{"compound": "NaBaTaReO6", "space_group": "F-43m", "method": "HSE", "calculated E_g^dir [eV]": 1.49, "D_calc [g/cc]": 8.15, "energy relative to the most stable decomposition products [meV/atom]": 28}
{"compound": "Cs6Te2S", "space_group": "I4/mmm", "method": "HSE", "calculated E_g^dir [eV]": 2.77}
{"compound": "Sn2Pb3GeTe6", "space_group": "P-3m1", "method": "HSE", "calculated E_g^dir [eV]": 0.62}
{"compound": "uranium nitride U3N5", "space_group": "P2_1/c", "method": "r²SCAN", "calculated E_g^dir [eV]": 0.13}
{"compound": "AlTe", "space_group": "R3m", "method": "HSE", "calculated E_g^dir [eV]": 2.52}
{"compound": "platinum tungsten chloride PtWCl6", "space_group": "C2/m", "method": "r²SCAN", "calculated E_g^dir [eV]": 0.65}
{"compound": "strontium manganese nitride SrMnN2", "space_group": "P2_1", "method": "HSE", "calculated E_g^dir [eV]": 1.08}
{"compound": "YSr2PSe6", "space_group": "P2_1", "method": "r²SCAN", "calculated E_g^dir [eV]": 1.50}
{"compound": "CaBaB4C4", "space_group": "P4/nbm", "method": "HSE", "calculated E_g^dir [eV]": 1.17}
{"compound": "cesium orthotitanate", "space_group": "P-42_1c", "method": "r2SCAN+U", "calculated E_g^dir [eV]": 3.77}
{"compound": "YMn2CmO3Te2", "space_group": "C222", "method": "r2SCANh", "calculated E_g^dir [eV]": 2.10, "D_calc [g/cc]": 7.33, "energy relative to the most stable decomposition products [meV/atom]": 72}
{"compound": "In2MoO5", "space_group": "P21/c", "method": "HSE", "calculated E_g^dir [eV]": 0.97, "D_calc [g/cc]": 7.08}
{"compound": "BeBaSiO4", "space_group": "P6_3", "method": "HSE", "calculated E_g^dir [eV]": 6.65}
{"compound": "wurtzite cadmium oxide", "method": "HSE", "calculated E_g^dir [eV]": 1.11, "expt.": "CdO (cubic, Fm-3m): smallest direct gap 2.27 eV"}
{"compound": "nickel titanium niobium nitride NiTi2NbN5", "space_group": "C2/m", "method": "HSE", "calculated E_g^dir [eV]": 0.79, "D_calc [g/cc]": 6.10}
{"compound": "copper zinc oxide Cu3ZnO4", "space_group": "P4_2/mmc", "method": "r2SCAN+rVV10", "calculated E_g^dir [eV]": 0.96}
{"compound": "magnesium fluoride", "space_group": "Pn-3m", "method": "HSE", "calculated E_g^dir [eV]": 8.63, "expt.": "MgF2 (P42/mnm): band gap 12.4 eV (reflectance)"}
{"compound": "iron vanadate", "space_group": "I4_1md", "method": "r2SCAN+U", "calculated E_g^dir [eV]": 1.48, "expt.": "FeVO4 (phase I, P-1): band gap 2.1 eV"}
{"compound": "CdGaTe2I", "space_group": "Cm", "method": "HSE", "calculated E_g^dir [eV]": 1.97, "calculated E_gap with SO coupling [eV]": 1.69}
{"compound": "HgTeS3", "space_group": "P2_1/c", "method": "HSE", "calculated E_g^dir [eV]": 2.65, "calculated E_gap with SO coupling [eV]": 2.53}
{"compound": "CaAl2O4", "space_group": "Cmcm", "method": "HSE", "calculated E_g^dir [eV]": 6.27}
{"compound": "niobium vanadium oxide Nb2VO4", "space_group": "Pbcn", "method": "r2SCAN+U", "calculated E_g^dir [eV]": 1.56}
{"compound": "gallium niobium oxide Ga2NbO5", "space_group": "P1", "method": "r²SCAN", "calculated E_g^dir [eV]": 2.91}
{"compound": "copper(I) azide", "space_group": "I4_1/amd", "method": "HSE", "calculated E_g^dir [eV]": 2.04, "expt.": "CuN3 (I41/a): band gap 4.17 eV"}